First-principles data

Task: estimate the RS-DDH result for triclinic SrLaZnNbO₆ [P1, triclinic] (in the unit cell of BaLaZnNbO₆).
Answer: theoretical Eg 5.37 eV

Q: What does MACE-MPA-0 (machine-learned potential) give for TaCu3 [Fm-3m]?
A: The atomic volume is 13.5 Å^3/atom.

Task: estimate the MACE-MPA-0 (machine-learned potential) result for tetragonal Pd₅Pt₃Si₄ [I-42m, tetragonal].
Answer: Debye temperature from elastic constants 280.9 K

Q: What does GGA-PBEsol give for monoclinic KTl₂TaO₄ [Cm, monoclinic] ((001) plane strained biaxially by -1.5%, remaining dimensions unchanged)?
A: The strain energy per atom is 1.805 meV atom⁻¹ and the average in-plane normal stress (+ tensile, − compressive) is -0.956 GPa.

Q: What does GGA-PBEsol give for hexagonal LuCuGe [P6₃mc, hexagonal]?
A: The C33 is 147.6 GPa, the C44 is 84.99 GPa, the direction-averaged ωp is 2.398 eV, the intraband plasma energy for polarisation parallel to the basal plane is 2.727 eV, the Drude plasma frequency for light polarized along c is 1.543 eV and the ⟨ρλ⟩ (orientational average) is 49.37 10⁻¹⁶ Ω m².

Q: What does r2SCAN+D3(BJ) give for NaTaO2 [P63/mmc]?
A: The atomic volume is 10.7 Å^3/atom.

Task: estimate the HSE result for rhombohedral Re₂GaC [R3m, rhombohedral].
Answer: atomic volume 12.3 Å^3/atom

Q: What does LDA give for orthorhombic ordered Si₀.₅Ge₀.₅ [Fmmm, orthorhombic] (remark: without LO-TO splitting)?
A: The highest optical phonon frequency at Γ is 489 cm^-1.
Experimentally, Si0.5Ge0.5 (diamond-type random alloy, Fd-3m) has a highest zone-centre phonon of 490 cm⁻¹ (film, 300 K, Raman scattering).

Q: What does PET-OMAD-S+D3(BJ) (machine-learned potential) give for rhombohedral ScAlSb₂S₆ [R3m, rhombohedral]?
A: The lowest ω_opt(Γ) (< 0 if imaginary) is 30.80 cm^-1.

Q: What does r²SCAN give for tetragonal Ba₂EuCaMg₂ [I4/mmm, tetragonal] (remark: not the ground state)?
A: The atomic volume is 42.9 Å^3/atom.

Q: What does GGA-PBEsol give for monoclinic Sr₅CaO₆ [C2/m, monoclinic]?
A: The lowest ω_opt(Γ) (< 0 if imaginary) is 110.5 cm^-1, the average electronic part of the relative permittivity is 3.873 and the zero-frequency electronic refractive index (directional average) is 1.968.

Task: estimate the LDA result for Nb2Pd [Fmmm] (+1% biaxial strain in the (100) plane, other dimensions held).
Answer: density of states N(E) averaged over approximately EF ± 0.2 eV 0.710 states/eV per atom, mean carrier speed at the Fermi energy 5.120 10⁵ m/s, strain energy per atom 4.153 meV atom⁻¹ and average in-plane normal stress (+ tensile, − compressive) 4.382 GPa

Task: estimate the SevenNet-l3i5 (machine-learned potential) result for monoclinic ordered Sr₀.₇₅Ca₀.₂₅Ag₂ [Cm, monoclinic].
Answer: VRH shear modulus G 13.46 GPa, isotropic Young's modulus in the Voigt–Reuss–Hill (VRH) scheme 36.61 GPa, highest zone-center phonon frequency of the computed cell 135.3 cm^-1, enthalpy of mixing ΔH_mix from the Imma end members CaAg₂ and SrAg₂ 4.565 meV atom⁻¹, Poisson's ratio (Voigt–Reuss–Hill average) 0.360 and longitudinal sound velocity vl (polycrystalline) 3.147 km/s

Q: What does HSE give for tetragonal IrPt₃ [P4/mmm, tetragonal]?
A: The theoretical Eg is 0.00 eV.

Q: What does LAK give for hexagonal tungsten digermanide [P6₂22, hexagonal]?
A: The density of states N(E) averaged over approximately EF ± 0.2 eV is 0.183 states/eV per atom.

Q: What does HSE give for tetragonal Cu₂SnGeAs₄ [I-4, tetragonal]?
A: The atomic volume is 22.7 Å^3/atom.

Task: estimate the AK13 result for RaMgPH [P3m1] (-0.5% biaxial strain in the (0001) plane).
Answer: average electronic part of the relative permittivity 5.579, zero-frequency electronic refractive index (directional average) 2.362 and optical birefringence (extraordinary minus ordinary) -0.055

Task: estimate the r²SCAN result for cubic Fr₂TlGaCl₆ [Fm-3m, cubic].
Answer: lowest ω_opt(Γ) (< 0 if imaginary) 33.78 cm^-1, average electronic part of the relative permittivity 3.286, zero-frequency electronic refractive index (directional average) 1.813 and optical birefringence (extraordinary minus ordinary) 0.000

Task: estimate the HSE result for tetragonal MgZnSn₂As₄ [I-4, tetragonal].
Answer: theoretical Eg^dir 0.935 eV

Q: What does GGA-PBEsol give for orthorhombic Y₂WN₄ [Fddd, orthorhombic]?
A: The K0 is 140 GPa.

Q: What does r²SCAN give for YPdHgGe2 [F222]?
A: The density of states N(E) averaged over approximately EF ± 0.4 eV is 0.252 states/eV per atom and the highest zone-center phonon frequency of the computed cell is 275.7 cm^-1.

Q: What does GGA-PBEsol give for tetragonal Ga₃BP₄ [P-4m2, tetragonal] (ε_biax = +0.75% in the (001) plane)?
A: The theoretical Eg is 0.50 eV.

Task: estimate the r²SCAN result for ZnCdSn2P2As2 [C2].
Answer: atomic volume 25.4 Å^3/atom

Q: What does r²SCAN give for rhombohedral KFe₂IO₆ [R3, rhombohedral]?
A: The lowest ω_opt(Γ) (< 0 if imaginary) is 97.85 cm^-1.